We ran GGA-PBEsol on chalcopyrite AgInS₂ (I4̄2d, tetragonal) and found that its volume is 24 A^3/atom. Measurements on it find a volume of 24.16 Å³/atom (diffraction).

When ordered NiGe₀.₅Si₀.₅ (110) (Pmm2, orthorhombic) (4.5 Å film) is calculated with GGA-PBEsol, the electron work function is 4.9 eV.

We ran r2SCAN meta-GGA on Mg₅O₆Zn (C2/m, monoclinic) and found that its cell parameter a is 12.97 Å, its b lattice parameter is 2.978 Å, its cell parameter along the c axis is 5.952 Å, its mass per unit volume is 4.199 g cm⁻³, its ⟨dNN⟩ is 2.095 Å and its β (conventional cell) is 103.3 °.

When CsKRb2I2Br2 (I-4m2) is calculated with PBEsol+D3(BJ), the formation energy from the elements is -1.9 eV/atom.

When a substitutional aluminum impurity at the germanium site (AlGe) (site 3 of 4) in C₃Ge₄Si₃ (Cm, monoclinic) (1 in 12) is calculated with r2SCAN+D3(BJ) (remark: doubtful: it includes the strain energy of another functional's geometry), the energy of substitution is -1.3 eV.

We ran PBE+D3(BJ) on a freestanding sheet of MoS₄Zr (Pmmn, orthorhombic) (1 layer) and found that its cleavage energy Ecl is 0.5 J m⁻².

When ordered Hf₀.₅Zr₀.₅RuSb (112̄0) (R3m, rhombohedral) (6.6 Å film) is calculated with GGA-PBEsol (remark: doubtful: the cell's symmetry or starting geometry may have kept it from a lower structure), the ⟨dNN⟩ is 2.608 Å, the slab thickness d between the centres of the outermost atoms is 4.574 Å and the shortest interatomic distance is 2.560 Å.

When Ag substituting for Li (13-fold site) in Li2Si (R-3m) (6.25% Ag) is calculated with r2SCAN meta-GGA, the N(E) within ~0.4 eV of EF is 0.184 states/eV per atom.

When Al₂GaP₃ (112̄0) (P3m1, trigonal) (9.7 Å film) is calculated with r2SCAN meta-GGA, the electron affinity χ is 4.5 eV.

We ran GGA-PBE on MnNiSeTe (112̄0) (P3m1, trigonal) (5.8 Å film) and found that its net spin moment is 0.6 μB per atom.

When the (10-10) surface of ScAgGe (P-62m) (15.7 Å film) is calculated with r2SCAN meta-GGA, the surface energy σ is 1.5 J m⁻².

We ran PBE+D3(BJ) on MoSeTe (P6₃mc, hexagonal) and found that its formation energy from the elements is -0.5 eV/atom.